compound  symmetry  system  method  remark  result  measured
Br3 Cs1 Zn1  C2/m, no. 12  (001) surface, film thickness 11.6 Å  HSEsol  -  E_vac − E_VBM 7.25 eV  -
zinc cyanamide  R-3m, no. 166  -  GW (G0W0 from HSE06)  -  theoretical Eg 4.41 eV  ZnCN2 (I-42d): band gap 4.32 eV (indirect gap)
Cu11 La1 Ni1  P-1, no. 2  neutral Cu monovacancy (next to 9 Cu, 2 La and 1 Ni), 26-site supercell  DFT (r2SCAN)  -  mean outward relaxation of the nearest neighbours around the defect -0.014 Å; max. displacement of host atoms 0.116 Å  -
Ba1 Cu2 O8 Sr1  P1, no. 1  -  SevenNet-0 (machine-learned potential)  doubtful: it relaxed to a cell whose proportions differ from the given one's by over 8%  E_f -1.15 eV per atom  -
Cu7 La1 O12  Im-3, no. 204  neutral O interstitial, 40-site supercell  HSE03  -  average DOS within approximately ±0.4 eV of the Fermi level 0.255 states/eV per atom  -
GaTe  R-3m  sheet, 3 layers  GAM  -  electron affinity 3.86 eV  -
cubic inverse perovskite Ca3SiO  -  -  DFT (LDA)  -  theoretical HOMO-LUMO gap 0.000 eV  -
As1 Sc2 Se1  R-3m, no. 166  (11-20) surface, film thickness 5.7 Å  DFT (r2SCAN)  -  average nearest-neighbour interatomic distance 2.662 Å; height difference between the highest and lowest nuclei in the film 4.114 Å; shortest nearest-neighbor distance 2.584 Å  -
HfNi4P2  P42/mnm  (001) surface, 8.8 Å film  DFT-PBEsol  -  surface energy σ 2.28 J/m²  -
Cu1 Pd6 Pt1  P4/mmm, no. 123  Zn on the Cu site, 1 of 4 replaced  hybrid DFT (HSE06)  -  average DOS within approximately ±0.4 eV of the Fermi level 0.999 states/eV per atom  -
Cu1 Pd3 Zn2  P4/mmm, no. 123  neutral Zn-on-Pd antisite defect (next to 4 Cu, 6 Pd and 4 Zn), 24-atom simulation cell, with respect to the elemental phases  DFT-PBEsol  -  ΔEf 0.75 eV  -
Pb4SnSeTe4  R-3m  Ga substituting for Sn, 1 in 4  hybrid DFT (HSE06)  -  theoretical widest DOS gap near the Fermi level EF 0.454 eV; theoretical HOMO-LUMO gap 0.000 eV  -
As1 O3 Sb1  -  2D slab  DFT-PBEsol  -  E_vac − E_VBM 6.00 eV  -
S3 Sc2 Y1  P-3m1, no. 164  -  HSEsol+SOC  -  average DOS within approximately ±0.2 eV of the Fermi level 0.424 states/eV per atom  -
Al2 Ti3 W1  P4/mmm, no. 123  neutral Ti-on-W antisite defect, 24-atom simulation cell, with respect to the elemental phases  DFT-PBEsol  -  ΔEf 0.29 eV  -
Ca3 Ga1 In2 Mg3  P-62m, no. 189  (10-10) surface, film thickness 20.6 Å  r2SCAN+D3(BJ)-ATM  -  E_vac − EF 3.18 eV  -
Al4 Ba1 O8 Sr1  Imm2, no. 44  -  DFT-PBEsol  -  E_f -3.10 eV per atom  -
Ga1 N2 Y1  P3m1, no. 156  (11-20) surface, film thickness 3.5 Å  DFT (r2SCAN)  -  surface energy σ 0.93 J/m²  -
Sc5AlN6  Pmmm  neutral Sc vacancy (site 3 of 3), 48-atom cell, from the pure elements  DFT (r2SCAN)  -  ΔEf 10.09 eV  -
Ni1 O5 Ti2  Cmcm, no. 63  neutral O monovacancy (next to 2 Ni and 2 Ti), 48-site supercell  hybrid DFT (HSE06)  doubtful  theoretical widest DOS gap near the Fermi level EF 1.341 eV  -
Ir1 V11  Immm, no. 71  (001) surface, film thickness 12.5 Å  vdW-DF-C09  -  average DOS within approximately ±0.2 eV of the Fermi level 1.232 states/eV per atom  -
Ga2 Ir2 Mg1 Sc1  P-3m1, no. 164  (11-20) surface, film thickness 4.3 Å  hybrid DFT (HSE06)  doubtful: it includes the strain energy of another functional's geometry  surface energy σ 1.62 J/m²  -
lithium orthotantalate  C2/m, no. 12  (010) surface, film thickness 7.6 Å  hybrid DFT (HSE06)  -  E_vac − E_VBM 7.87 eV  -
Hf3 Ir12 Ti1  P4/mmm, no. 123  neutral Hf monovacancy (site 1 of 2), 32-atom simulation cell, with respect to the elemental phases  DFT-PBEsol  -  ΔEf 6.32 eV  -